First-principles data

TiTa6V12WS38 (#147) by r²SCAN → density 4.64 g/cm³, energy above competing phases 32 meV/atom, cohesive energy 5.07 eV/atom, states at Fermi level 0.25 per eV per atom
CsRu2P2 (#139), (001) face by RPBE → adsorption energy of H by RPBE 0.06 eV, adsorption energy of CO by RPBE -0.16 eV, adsorption energy of H less that of CO by RPBE 0.22 eV
SRO (SrRuO3) (#150) by r²SCAN → shear modulus 38 GPa, Young's modulus 101 GPa [experiment: SrRuO3 (Pnma): shear modulus = 60.1 GPa (sound velocities), Young's modulus = 161 GPa (sound velocities)]
HfTa2Ir2CuInSn2 (#44), (010) face by r²SCAN (remark: may be polar) → surface energy 2.06 J/m²
ZrGeSi (#141) by r²SCAN → volume 17.5 Å³ per atom
Zr19Te20 (#160) by GGA-PBEsol → volume 23.7 Å³ per atom
Sc7Al9O24 (#8) by HSE → calculated band gap 6.37 eV
niobium oxyphosphate (NbO(PO4)) (#19), (001) face by r²SCAN → surface energy 1.04 J/m²
In14WN16 (#31) by r²SCAN → bulk modulus 126 GPa
CuNi3O7 (#8) by HSE → net moment 0.00 μB per atom
Mn3Al (#139), (112) face, sites: 1 by RPA, on RPBE's structures → adsorption energy of N in the RPA -0.20 eV
La3BSb (#221) by r²SCAN → shear modulus 29 GPa, Young's modulus 72 GPa